Calculated properties

With r2SCAN meta-GGA, we obtain for Pb substituting for Bi in PtBiSe (P213) (1 in 8) a lattice constant a of 6.497 Å, a mean distance from the doped site to its 4 nearest neighbours of 2.779 Å and a change in volume per atom of -0.341 %.

With DFT (PBEsol), we obtain for a Ti_Ga center in 2H-CuGaO2 (P63/mmc) (1 out of 8) a lattice constant a of 2.989 Å, a lattice constant c of 11.45 Å, a mean distance from the doped site to its 6 nearest neighbours of 2.016 Å and a change in volume per atom of 1.178 %.

With r2SCAN meta-GGA, we obtain for an In_Sn center in Ca4PSn (P4/mmm) (1 out of 4) a lattice constant a of 5.101 Å, a lattice constant c of 7.179 Å, a mean distance from the doped site to its 8 nearest neighbours of 3.139 Å and a change in volume per atom of 0.904 %.

With r2SCAN meta-GGA, we obtain for a Ba_La center (12-fold site) in BiCu2La5 (I4/mcm) (1 out of 20) a lattice constant a of 8.509 Å, a lattice constant c of 13.50 Å, a mean distance from the doped site to its 12 nearest neighbours of 3.690 Å and a change in volume per atom of 1.715 %.

With r2SCAN meta-GGA, we obtain for a Sb_P center (next to 1 Nb and 5 Ta) in ordered Ta0.5Nb0.5P (Pc) (1 out of 16) a lattice constant a of 4.750 Å, a lattice constant b of 9.495 Å, a lattice constant c of 6.210 Å, a mean distance from the doped site to its 6 nearest neighbours of 2.680 Å and a change in volume per atom of 2.088 %.

Experiment gives CdCu2S4Si (Pmn21) a = 7.609, b = 6.481, c = 6.249 Å (single crystal, 296 K, single-crystal XRD, on the paper's own axes). Calculations on CdCu2S4Si (Pmn21) with HSE06 hybrid DFT yield a lattice constant a of 7.641 Å, a lattice constant b of 6.508 Å and a lattice constant c of 6.271 Å.

With r2SCAN meta-GGA, we obtain for Cd3MgS2Se2 (Amm2) a lattice constant a of 4.210 Å, a lattice constant b of 8.432 Å and a lattice constant c of 11.89 Å.

Calculations on Cu2GeHgS2Te2 (Fmm2) with r2SCAN meta-GGA yield a lattice constant a of 8.285 Å, a lattice constant b of 8.332 Å and a lattice constant c of 11.20 Å.

With r2SCAN meta-GGA, we obtain for Ge substituting for Nb in KNbO3 (P4mm) (1 in 8) a lattice constant a of 3.963 Å, a lattice constant c of 4.020 Å, a mean distance from the doped site to its 6 nearest neighbours of 1.946 Å and a change in volume per atom of -2.756 %.

Calculations on a C_B center in BMn2 (I4/mcm) (1 out of 8) with r2SCAN meta-GGA yield a lattice constant a of 5.003 Å, a lattice constant c of 4.085 Å, a mean distance from the doped site to its 10 nearest neighbours of 2.122 Å and a change in volume per atom of -0.431 %.

Calculations on InAl7P2As6 (R3m) with r2SCAN meta-GGA yield a lattice constant a of 4.016 Å and a lattice constant c of 78.75 Å.

With r2SCAN meta-GGA, we obtain for a Ta_Sc center in B2Rh5Sc2Ti (P4/mbm) (1 out of 8) a lattice constant a of 9.236 Å, a lattice constant c of 3.134 Å, a mean distance from the doped site to its 17 nearest neighbours of 2.918 Å and a change in volume per atom of -0.161 %.

Calculations on a Pb_Tl center in O6SbSr2Tl (R-3) (1 out of 4) with r2SCAN meta-GGA yield a lattice constant a of 5.910 Å, a lattice constant c of 14.06 Å, a mean distance from the doped site to its 6 nearest neighbours of 2.239 Å and a change in volume per atom of 0.974 %.

With r2SCAN meta-GGA, we obtain for a N_O center in ordered Cd0.25Zn0.75O (P-43m) (1 out of 16) a lattice constant a of 4.693 Å, a mean distance from the doped site to its 4 nearest neighbours of 2.030 Å and a change in volume per atom of 0.096 %.

Calculations on AgCl6Fr2Sc (Fm-3m) with HSE06 hybrid DFT yield a lattice constant a of 10.62 Å, a density of 4.500 g/cm³, a mean distance to the nearest neighbour of 2.784 Å and a shortest distance between two atoms of 2.502 Å.

With r2SCAN+D3(BJ), we obtain for SSeZr (Pm) a lattice constant a of 6.460 Å, a lattice constant b of 3.732 Å and a lattice constant c of 12.04 Å.

Calculations on MnPt2Ta (P4/mmm) with r2SCAN meta-GGA yield a lattice constant a of 3.895 Å and a lattice constant c of 3.970 Å.

Calculations on Li substituting for Ga in Cu7GaSi2 (I4/mmm) (1 in 5) with r2SCAN meta-GGA yield a lattice constant a of 3.979 Å, a lattice constant c of 16.55 Å, a mean distance from the doped site to its 12 nearest neighbours of 2.651 Å and a change in volume per atom of -0.185 %.

Calculations on LaO2 (Immm) with DFT (PBEsol) yield a lattice constant a of 3.707 Å, a lattice constant b of 4.384 Å and a lattice constant c of 11.89 Å.

With DFT (PBEsol), we obtain for YAu6Al (C2/m) a lattice constant a of 9.228 Å, a lattice constant b of 4.302 Å and a lattice constant c of 7.857 Å.

Calculations on GaNV3 (Cmcm) with r2SCAN meta-GGA yield a lattice constant a of 2.961 Å, a lattice constant b of 10.14 Å and a lattice constant c of 7.828 Å.

With r2SCAN meta-GGA, we obtain for Cl substituting for S (site 1 of 2) in Cu2CdGeS3Te (Cm) (1 in 12) a lattice constant a of 7.927 Å, a lattice constant b of 7.900 Å, a lattice constant c of 6.914 Å, a mean distance from the doped site to its 4 nearest neighbours of 2.614 Å and a change in volume per atom of 1.154 %.

Calculations on CoF6Hf (R-3) with DFT (PBEsol) yield a lattice constant a of 5.681 Å and a lattice constant c of 13.78 Å.

With r2SCAN meta-GGA, we obtain for Ga4Al2As3Sb3 (P3m1) a lattice constant a of 4.183 Å and a lattice constant c of 20.52 Å.

With r2SCAN meta-GGA, we obtain for ordered Zn0.5Cd0.5Te (R3m) a lattice constant a of 4.470 Å and a lattice constant c of 22.07 Å.

Calculations on SrCaCu2As2 (P-3m1) with r2SCAN meta-GGA yield a lattice constant a of 4.202 Å and a lattice constant c of 8.248 Å.

Calculations on a Pt_Ir center in IrSn2 (Fm-3m) (1 out of 8) with r2SCAN meta-GGA yield a lattice constant a of 6.374 Å, a mean distance from the doped site to its 8 nearest neighbours of 2.793 Å and a change in volume per atom of 0.600 %.

With r2SCAN meta-GGA, we obtain for Cr substituting for Ca (10-fold site) in Ca3SiO (Imma) (4.17% Cr) a lattice constant a of 6.601 Å, a lattice constant b of 9.386 Å, a lattice constant c of 6.602 Å, a mean distance from the doped site to its 2 nearest neighbours of 2.149 Å and a change in volume per atom of -1.384 %.

Calculations on a Cd_Ru center in WC-type BRu (1 out of 18) with r2SCAN meta-GGA yield a lattice constant a of 2.891 Å, a lattice constant c of 2.842 Å, a mean distance from the doped site to its 6 nearest neighbours of 2.348 Å and a change in volume per atom of 2.021 %.

Calculations on BaO3Ti (Pm) with DFT (PBEsol) yield a lattice constant a of 3.956 Å, a lattice constant b of 3.956 Å and a lattice constant c of 4.043 Å.

With r2SCAN meta-GGA, we obtain for Al3As4In4Sb3 (Cm) a lattice constant a of 7.495 Å, a lattice constant b of 4.326 Å and a lattice constant c of 25.00 Å.

Calculations on Ti substituting for W in Ba2WO5 (Pnma) (1 in 4) with r2SCAN meta-GGA yield a lattice constant a of 7.493 Å, a lattice constant b of 5.760 Å, a lattice constant c of 11.42 Å, a mean distance from the doped site to its 6 nearest neighbours of 1.988 Å and a change in volume per atom of 0.421 %.